Formula, Symmetry, Case, Functional, Remark, Result, observed
C2 Cr1 Ti1, R-3m, -, PBE, doubtful, a 2.960 Å; lattice parameter c 14.57 Å; density 5.582 g/cm3; mean nearest-neighbour distance 2.079 Å, -
O6 Si1 Sn1 Zn2, R3, -, MACE-MPA-0 (machine-learned potential), -, bulk modulus B 203 GPa, -
Cd2HgZnS4, P3m1, "-3% uniaxial strain along [11-20], other dimensions held", HSE06@PBE, -, computed electronic band gap 1.60 eV, -
C3 Hf1 Ta2, C2/m, -, PET-OMAD-S (machine-learned potential), -, volume per atom 11.3 A^3/atom, -
Co4 Mg1 O5, I-4m2, -, PET-OMat-S (machine-learned potential), -, GH 36.24 GPa; modulus of elasticity (Hill average) 98.97 GPa; elastic stiffness constant C11 188.2 GPa; elastic stiffness constant C12 69.16 GPa; elastic stiffness constant C13 111.8 GPa; elastic stiffness constant C33 141.3 GPa, -
gadolinium oxide, P6/mmm, -, SevenNet-l3i5 (machine-learned potential), -, heat of formation -3.27 eV atom⁻¹, "Gd2O3 (C-type cubic (bixbyite), Ia-3): formation enthalpy -1830 kJ/mol (298 K)"
O6 Pb1 Sn1 Ti2, P4/mmm, at a pressure of 1.5 GPa, PBEsol, -, hole eff. mass (directional harmonic avg.) 0.384 m0, -
As2 In3 P1, I-4m2, -, PBE, -, volume per atom 28.5 A^3/atom, -
C7 Mo6 W1, P-6m2, at a pressure of 4 GPa, PBEsol, -, (V − V0)/V0 -1.040 %, -
Hf1 O6 Pb2 Sn1, Pmm2, -, MACE-MPA-0 (machine-learned potential), -, wavenumber of the lowest-lying optical phonon at the Brillouin zone centre (negative if imaginary) -57.67 cm-1, -
Ge1 Mg2 O6 Zr1, R3, -, PBE, -, heat of formation -2.57 eV atom⁻¹, -
K2NiF4-type strontium orthostannate, I4/mmm, biaxially strained by +1% in the (001) plane, HSE06@PBE, -, computed electronic band gap 4.36 eV, "unstrained Sr2SnO4 (Cmce): optical gap 4.6 eV (roughly, at an unstated temperature, by optical absorption)"
FePt, Pm-3m, -, PBE, not the ground state, heat of formation -0.07 eV atom⁻¹, FePt (P4/mmm): formation enthalpy -45.9 kJ/mol (give or take 0.02)
Mo2 Se3 Te1, P3m1, biaxially strained by +0.5% in the (0001) plane, r2SCAN, -, computed minimum direct band gap 1.096 eV, "Mo2 Se3 Te1 (alloy, P63/mmc): optical gap 1.42 eV (1 layer, photoluminescence peak)"
C2 Ge3 Si5, I-4m2, biaxially strained by +3% in the (001) plane, PET-OMAD-S (machine-learned potential), -, volume per atom 16.7 A^3/atom, -
Ba1 Ca1 Hf2 O6, P4mm, "ordered, space group P4mm, 33% unlike pairs", MACE-MPA-0 (machine-learned potential), -, heat of formation -3.47 eV atom⁻¹, -